First-principles data

When Tl$_6$WO$_{12}$ [R$\bar{3}$, no. 148] is calculated with HSE06, the computed lowest direct bandgap is 1.463 eV. We ran RS-DDH+SOC on iodine monochloride (ICl) [Cmcm, no. 63] and found that its computed lowest direct bandgap is 3.423 eV. We ran r2SCAN on ordered YSc$_{0.5}$In$_{0.5}$N$_2$ [P4/mmm, no. 123] ((001)-plane biaxial strain: +1.5%) (remark: doubtful: the gap is so narrow that the bands may be crossed or inverted) and found that its computed lowest direct bandgap is 0.064 eV. We ran PBEsol+D3(BJ) on RbH$_2$I [Pmmn, no. 59] and found that its computed lowest direct bandgap is 4.452 eV. When rutile tin dioxide [P4$_2$/mnm, no. 136] (+2.4% [001] uniaxial strain) is calculated with r2SCANh, the computed lowest direct bandgap is 2.452 eV. In the lab, unstrained SnO2 (P42/mnm) shows a band gap of 3.59 eV. When ordered Ge$_{0.2}$Si$_{0.8}$ [I$\bar{4}$m2, no. 119] is calculated with GW (G₀W₀@r2SCAN), the computed lowest direct bandgap is 1.144 eV. We ran HSE06 on ZnPbF6 [R-3] (+3% uniaxial strain along [1-100], other dimensions held) and found that its computed lowest direct bandgap is 4.104 eV, its E(ε) − E(0) is 1.618 meV per atom and its axial stress under uniaxial loading (tensile positive) is 1.164 GPa. We ran HSE06 on tungsten(VI) oxide (WO$_3$) [Pbcn, no. 60] (+1% [100] uniaxial strain) and found that its computed lowest direct bandgap is 2.850 eV, its E(ε) − E(0) is 0.174 meV per atom and its axial stress under uniaxial loading (tensile positive) is 0.529 GPa. Experimentally, unstrained WO3 (P21/c) has a smallest direct gap of 3.5 eV (direct optical gap, photoelectrochemical). We ran mBJ on CdHgZnSe$_3$ [P3m1, no. 156] and found that its computed lowest direct bandgap is 1.149 eV. When CaInO$_6$I [P312, no. 149] is calculated with GAM, the computed lowest direct bandgap is 2.299 eV. When Ba3Sc2Cu2O5S2 [I4/mmm] is calculated with r2SCAN, the computed lowest direct bandgap is 2.021 eV. As measured, it has a band gap of 3.27 eV (powder, diffuse reflectance). We ran GAM on ScSF [P4/nmm] (on the lattice of YSF) and found that its computed lowest direct bandgap is 1.048 eV. When LaZnPO [R$\bar{3}$m, no. 166] (-1.5% [11$\bar{2}$0] uniaxial strain) is calculated with HSE03, the computed lowest direct bandgap is 1.815 eV, the E(ε) − E(0) is 1.971 meV per atom and the axial stress under uniaxial loading (tensile positive) is -2.278 GPa. Experiment gives unstrained LaZnPO (P4/nmm) a band gap of 1.5 eV (approximate). We ran HSE06 on AgZnScSe$_3$ [Cm, no. 8] and found that its computed lowest direct bandgap is 2.279 eV. We ran HSE06 on Si [C2/m] (at 1 GPa) and found that its computed lowest direct bandgap is 1.136 eV. Measurements on Si (Fd-3m) at ambient pressure find a smallest direct gap of 3.37 eV (298 K). When ScAlPAs [Cm, no. 8] is calculated with MVS, the computed lowest direct bandgap is 2.024 eV.